Computed values

We ran DFT-PBEsol on Pb₄CGe₃ in Amm2, no. 38 and found that its mass density is 7.833 g/cm³, its average nearest-neighbor distance ⟨d_NN⟩ is 2.523 angstrom, its unit-cell parameter a is 4.264 angstrom, its lattice parameter b is 8.621 angstrom, its cell parameter along the c axis is 12.21 angstrom and its average distance from the Pb site to its first coordination shell is 2.540 angstrom.
We ran AM05 on Mg2SnSiO6 in Cc (on the lattice of Mg2GeSiO6) (remark: doubtful) and found that its orientationally averaged effective hole mass (harmonic average) is 2.529 m_e.
When Ti₂HfCN₂ in Immm, no. 71 is calculated with PET-OMat-S (machine-learned potential), the mean atomic volume is 10.6 Å^3/atom.
When SnO2 in P42/nmc is calculated with PBE+U (remark: without LO-TO splitting), the ω_max(Γ) is 663 cm^-1. Measurements on SnO2 (P42/mnm) find a highest zone-centre phonon of 781 cm⁻¹ (Raman).
We ran PET-OMAD-S (machine-learned potential) on zinc blende ZnS (-1.6% uniaxial deformation along [001]) and found that its mean atomic volume is 19.1 Å^3/atom. In the lab, unstrained ZnS (F-43m) shows a volume of 19.78 Å³/atom (diffraction).
When Li₆Se₂ClI in P4/mmm, no. 123 is calculated with HSE06@PBE, the computed bandgap energy is 4.19 eV.
We ran DFT (LDA) on PtGeSi in I4̄m2, no. 119 and found that its density of states N(E) averaged over approximately E_F ± 0.2 eV is 0.458 states/eV per atom and its Fermi velocity averaged over the Fermi surface is 7.253 10⁵ m/s.
We ran SCAN on GeSi₄C₄Sn in P3m1, no. 156 and found that its density of states N(E) averaged over approximately E_F ± 0.2 eV is 0.123 states/eV per atom.
We ran DFT-PBE on GeTeO4 in Cmmm (at 15 GPa) and found that its effective mass of electrons is 0.83 m_e.
When Ag2CuAl2 in Immm (+0.5% biaxial strain in the (001) plane) is calculated with PET-MAD-S 1.6 (machine-learned potential), the E_strain is 0.334 meV per atom and the half-trace of the in-plane stress tensor (compression negative) is 0.706 GPa.
We ran LAK on Y₂AlInN₄ in R3m, no. 160 and found that its computed bandgap energy is 1.64 eV.
We ran DFT-PBEsol on AgCuAl in Imm2, no. 44 (under an applied pressure of 3 GPa) and found that its unit-cell parameter a is 3.000 angstrom, its lattice parameter b is 3.213 angstrom, its cell parameter along the c axis is 8.604 angstrom, its mass density is 7.945 g/cm³, its average nearest-neighbor distance ⟨d_NN⟩ is 2.575 angstrom and its min. Ag–1NN distance is 2.675 angstrom.
We ran PBE+U on R-phase BiFeO₃ and found that its mean atomic volume is 12.8 Å^3/atom. As measured, it has a volume of 12.36 Å³/atom (296 K, diffraction).
We ran WC on a sheet of ZrNCl (ε_biax = +2.4% in plane) and found that its ionization potential is 6.45 eV.
When GaAl₂As₃ in P3m1, no. 156 is calculated with HSE06@PBE, the computed minimum direct energy gap is 1.891 eV.
We ran AM05 on L11 NiCu in R3̄m, no. 166 (under an applied pressure of 1.5 GPa) and found that its density of states N(E) averaged over approximately E_F ± 0.2 eV is 0.842 states/eV per atom and its Fermi velocity averaged over the Fermi surface is 3.500 10⁵ m/s.